According to PET-MAD-S 1.6 (machine-learned potential), InN [F-43m] has a shear modulus (Hill average) of 53.19 GPa, a Young's modulus (Hill average) of 141.5 GPa, an elastic constant C11 of 174.8 GPa, an elastic constant C12 of 120.4 GPa, an elastic constant C44 of 83.15 GPa and a Poisson's ratio (Hill average) of 0.330.

At the r²SCAN+rVV10 level, a sheet of NbWSe4 [C2/m, #12] (1 layer thick) shows a density of states within about 0.2 eV of the Fermi level of 0.529 states/eV per atom.

At the GGA-PBEsol level, α-TeO2(100) (9.6 Å slab) shows a surface energy of 0.48 J/m2.

According to LDA, a sheet of Sb8Se6Te3S3 has a hole mass (harmonic mean over directions) of 0.555 m_e and an energy of mixing from Sb4Se3Te3 and Sb4Se3S3 as such sheets of 7.898 meV/atom.

At the GGA-PBE level, TiSiC2(10-10) [P6_3mc, #186] (8.4 Å slab) (remark: doubtful: it includes the strain energy of another functional's geometry) shows a surface energy of 1.86 J/m2.

At the GGA-PBE level, the (110) surface of LaB6 [Pm-3m] (11.8 Å film) shows a density of states within about 0.2 eV of the Fermi level of 0.198 states/eV per atom.

According to GGA-PBEsol, CoNi(11-20) [R-3m, #166] (7.3 Å slab) has a density of states within about 0.2 eV of the Fermi level of 1.327 states/eV per atom and a largest spin moment on one atom of 1.905 μB.

According to AM05, rock salt VC(001) (12.3 Å slab) has a density of states within about 0.2 eV of the Fermi level of 0.539 states/eV per atom.

At the GGA-PBE level, La on the Y site (LaY) in rock salt YSb (substitution level 1/16) shows a density of states within about 0.4 eV of the Fermi level of 0.159 states/eV per atom.

According to r²SCAN, A-type Y2O3(0001) (11.6 Å slab) has an ionization potential of 6.60 eV.

According to GGA-PBE, a neutral vacant O site (VO) (9-fold site) in SrCeO3 [P3m1, #156] (45-atom supercell, referenced to the pure elements) has a formation energy of 3.62 eV.

According to GGA-PBE, Ti6BSn2 [P-62m, #189] has a lattice constant a of 7.160 Å and a lattice constant c of 3.446 Å.

According to MACE-MPA-0 (machine-learned potential), a neutral Th antisite on the Pt site (ThPt) (4-fold site) in ThPt2Si2 [P4/nmm, #129] (30-atom supercell, referenced to the pure elements) has a formation energy of 3.37 eV.

At the rev-vdW-DF2 level, PbO [Pmn21] shows a lattice constant a of 3.528 Å, a lattice constant b of 6.056 Å, a density of 9.715 g/cm³, a mean distance to the nearest neighbour of 2.250 Å and a mean spacing of the layers of 6.056 Å. In the lab, PbO (phase not stated) shows a density of 9.5 g/cm³ (given as specific gravity).

At the LDA level, a (001) film of PbS (~12 Å thick, outermost Pb replaced by Hg) shows a density of states within about 0.2 eV of the Fermi level of 0.497 states/eV per atom.

At the HSE level, the (0001) surface of hexagonal LaCl3 [P63/m] (6.5 Å film) shows a calculated band gap of 5.43 eV. In the lab, bulk LaCl3 (P63/m) shows an optical gap of 6.53 eV (10 K, luminescence excitation spectrum).

At the GGA-PBE level, PdSeS(001) [P2_1/c, #14] (11.1 Å slab) shows a calculated band gap of 0.00 eV. Experimentally, bulk PdSeS (PdS2 type) has a band gap of 0.65 eV.

At the GGA-PBE level, a (10-10) film of Pt2Al3 (about 11 Å thick, with Si for the outermost Al) shows a work function of 4.83 eV.

At the AM05 level, Sn2Si3Ge3C2 [P3m1, #156] (remark: doubtful: it includes the strain energy of another functional's geometry) shows an energy of mixing from Sn2Si3C5 and Sn2Si3Ge5 in the P3m1 structure of 260.6 meV/atom.

According to r²SCAN+D3(BJ), LuInO3(0001) [R-3, #148] (9.8 Å slab) (remark: doubtful: it includes the strain energy of another functional's geometry) has a surface energy of 1.96 J/m2.

According to GGA-PBEsol, a neutral Y antisite on the Ta site (YTa) (site 2 of 2) in LaYTa2O8 [P2, #3] (24-atom supercell, referenced to the pure elements) (remark: doubtful) has a formation energy of 3.96 eV.

At the PET-OMAD-S (machine-learned potential) level, Cu2Se3S [Pm] shows a bulk modulus of 79 GPa.

At the GGA-PBE level, the (110) surface of Ge [Ia-3] (5.0 Å film, hydrogen-capped) shows a surface energy relative to the bulk and H2 molecules of 0.352 J/m².

At the GGA-PBE level, rock salt LuS(001) [Fm-3m, #225] (13.3 Å slab) shows a density of states within about 0.2 eV of the Fermi level of 0.372 states/eV per atom.